{"formula": "Fe6Al2SnSi3", "sg": "P3m1", "xc": "PET-OMat-S (machine-learned potential)", "volume [Å³/atom]": 14.2}
{"formula": "SiO2", "sg": "C2", "xc": "DFT-PBE", "electron effective mass [m_e]": 1.76, "observed": "SiO2 (amorphous): electron mass 0.5 m_e (film, tunnelling effective mass, thermally grown thin oxide, Fowler-Nordheim tunnelling)"}
{"formula": "cubic CsPbBr3", "sg": "Pm-3m", "case": "at 2 GPa", "xc": "PET-OMat-S (machine-learned potential)", "volume [Å³/atom]": 39.7, "observed": "CsPbBr3 (Pm-3m) at ambient pressure: volume 40.45 Å³/atom (diffraction)"}
{"formula": "CdSSeZn", "sg": "P3m1", "case": "+2% biaxial strain in the (0001) plane", "xc": "DFT-PBE", "strain normal to the (0001) plane [%]": -1.313}
{"formula": "Mo2S8VW", "sg": "Pmm2", "xc": "PBE+D3(BJ)", "longest distance from V to its first shell of neighbours [Å]": 2.353}
{"formula": "BiLiO3", "sg": "R3c", "case": "on the lattice of LiNbO3", "xc": "DFT-PBEsol", "remark": "without LO-TO splitting", "highest zone-center phonon [cm-1]": 669}
{"formula": "GaInN2", "sg": "P-6m2", "xc": "DFT-HSE06", "calculated band gap [eV]": 1.01, "observed": "In0.5Ga0.5N (alloy, wurtzite, P63mc): band gap 1.75 eV (film, 295 K, optical absorption)"}
{"formula": "CuMnPd2", "sg": "Fm-3m", "xc": "DFT-PBEsol", "volume [Å³/atom]": 13.6}
{"formula": "corundum-type Ga2O3", "xc": "DFT-PBEsol", "hole mass (harmonic mean over directions) [m_e]": 1.360}
{"formula": "GaIn5Sb6", "sg": "C2/m", "xc": "PBEsol+D3", "calculated band gap [eV]": 0.00}
{"formula": "O7Pb3Zr2", "sg": "I4/mmm", "xc": "DFT-PBEsol", "calculated band gap [eV]": 2.02}
{"formula": "Cl3CsPb", "sg": "R3m", "case": "-1% biaxial strain in the (0001) plane", "xc": "SevenNet-l3i5 (machine-learned potential)", "remark": "doubtful", "energy relative to the unstrained cell [meV/atom]": 0.576, "mean in-plane stress, positive in tension [GPa]": -0.247}